Within PBE, sulfur replacing fluorine in Ca3PbF8 [Pm-3m] (on 1 of 16 sublattice sites) is found to have a theoretical widest gap in the density of states around EF of 3.754 eV and a theoretical HOMO-LUMO energy gap ΔEHL of 0.515 eV.
Within PBE, In2AlP3 [P3m1] is found to have a theoretical widest gap in the density of states around EF of 1.054 eV and a theoretical HOMO-LUMO energy gap ΔEHL of 1.054 eV.
Within HSEsol, ordered In0.5Ga0.5N [R3m] is found to have a theoretical widest gap in the density of states around EF of 1.055 eV and a theoretical HOMO-LUMO energy gap ΔEHL of 1.055 eV. As measured, In0.5Ga0.5N (alloy, wurtzite, P63mc) has a band gap of 1.75 eV (film, 295 K, optical absorption).
Within PBE+D3, neutral interstitial hydrogen in Cs5RbCl6 [P-3m1] (36-atom simulation cell) is found to have a theoretical widest gap in the density of states around EF of 2.669 eV and a theoretical HOMO-LUMO energy gap ΔEHL of 2.669 eV.
Neutral arsenic on the antimony site (site 1 of 2) in Ga5P2AsSb2 [Cm] (30-atom simulation cell) was studied in PBEsol, where its theoretical widest gap in the density of states around EF equals 0.308 eV and its theoretical HOMO-LUMO energy gap ΔEHL equals 0.308 eV.
Within HSE06@PBE, neutral sulfur on the selenium site in ordered ZnS0.5Se0.5 [R3m] (28-atom simulation cell) is found to have a theoretical widest gap in the density of states around EF of 2.671 eV and a theoretical HOMO-LUMO energy gap ΔEHL of 2.671 eV.
Si was studied in revPBE, where its theoretical widest gap in the density of states around EF equals 0.625 eV and its theoretical HOMO-LUMO energy gap ΔEHL equals 0.625 eV. Experimentally, it has a band gap of 1.11 eV (300 K).
Bismuth replacing lead in rock-salt PbTe (on 1 of 16 sublattice sites) was studied in LDA, where its theoretical widest gap in the density of states around EF equals 0.596 eV and its theoretical HOMO-LUMO energy gap ΔEHL equals 0.000 eV. Experimentally, undoped PbTe (cubic, Fm-3m) has a band gap of 0.31 eV (298 K).
Within HSEsol, a neutral oxygen-site vacancy in layered LiCoO2 (28-atom simulation cell) is found to have a theoretical widest gap in the density of states around EF of 2.673 eV and a theoretical HOMO-LUMO energy gap ΔEHL of 2.673 eV.
Zirconium replacing scandium in ScCl3 [R-3] (12.5% Zr doping) was studied in PBE+D3(BJ), where its theoretical widest gap in the density of states around EF equals 3.363 eV.
Within PBE+D3(BJ), InGaS2 [R3m] is found to have a theoretical widest gap in the density of states around EF of 0.953 eV and a theoretical HOMO-LUMO energy gap ΔEHL of 0.953 eV.
Germanium replacing indium in InAl2P3 [I-4m2] (on 1 of 5 sublattice sites) was studied in PBEsol, where its theoretical widest gap in the density of states around EF equals 1.420 eV and its theoretical HOMO-LUMO energy gap ΔEHL equals 0.000 eV.